{"compound": "Zr2GaN (zirconium gallium nitride)", "space_group": "R3m", "system": "(11-20)-oriented surface, 9.7 Å film", "method": "r²SCAN+SOC", "theoretical energy gap [eV]": 0.00}
{"compound": "Co4PdAl5 intermetallic", "space_group": "P4/mmm", "system": "(110)-oriented surface, 4.0 Å film", "method": "HISS", "theoretical energy gap [eV]": 0.00}
{"compound": "Co2NiPt3Si6 (cobalt nickel platinum silicide)", "space_group": "Pm", "method": "GGA-PBEsol", "theoretical energy gap [eV]": 0.00}
{"compound": "BaCrO4", "space_group": "Cmcm", "system": "(001) surface, 11.9 Å film", "method": "v2-sregTM", "theoretical energy gap [eV]": 2.62, "experiment": "bulk BaCrO4 (Pnma): band gap 2.63 eV (powder, UV-visible diffuse reflectance)"}
{"compound": "CoAg3Cu2 intermetallic", "space_group": "C2/m", "method": "HSE12", "theoretical energy gap [eV]": 0.00}
{"compound": "HfIrIn intermetallic", "space_group": "P-62m", "system": "(10-10)-oriented surface, 8.8 Å film", "method": "vdW-DF3-opt1", "theoretical energy gap [eV]": 0.00}
{"compound": "Ga2O3 (gallium oxide)", "space_group": "Pbcn", "method": "HSEsol", "theoretical energy gap [eV]": 4.25, "experiment": "Ga2O3 (C2/m): band gap 4.9 eV (direct)"}
{"compound": "TiNb3C2N2 (100) surface", "space_group": "I4/mmm", "system": "4.4 Å film", "method": "optB88-vdW", "theoretical energy gap [eV]": 0.00}
{"compound": "Ta2Nb2Ru intermetallic", "space_group": "I4/mmm", "method": "HSE", "theoretical energy gap [eV]": 0.00}
{"compound": "Cu5Al2Si (copper aluminum silicide)", "space_group": "I4/mmm", "system": "(100)-oriented surface, 5.6 Å film", "method": "HSE", "theoretical energy gap [eV]": 0.00}
{"compound": "Li3CdTi4Al4Ga4", "space_group": "Fmm2", "method": "r²SCAN-L", "theoretical energy gap [eV]": 0.00}
{"compound": "Cs3KTa3BiO12", "space_group": "R-3m", "method": "HSE", "theoretical energy gap [eV]": 1.03}
{"compound": "BaIrGeO6", "space_group": "P312", "method": "GGA-PBEsol", "remark": "not the ground state", "theoretical energy gap [eV]": 0.00}
{"compound": "InAlS2", "space_group": "Ima2", "system": "(010) surface, 9.0 Å film", "method": "HISS", "theoretical energy gap [eV]": 3.35}
{"compound": "chalcopyrite copper gallium diselenide (110) surface", "space_group": "I-42d", "system": "5.9 Å film", "method": "DFT-LDA", "theoretical energy gap [eV]": 0.77, "experiment": "bulk CuGaSe2 (chalcopyrite, I-42d): band gap 1.67 eV"}
{"compound": "Co4PtAl5 intermetallic", "space_group": "P4/mmm", "method": "r²SCAN", "theoretical energy gap [eV]": 0.00}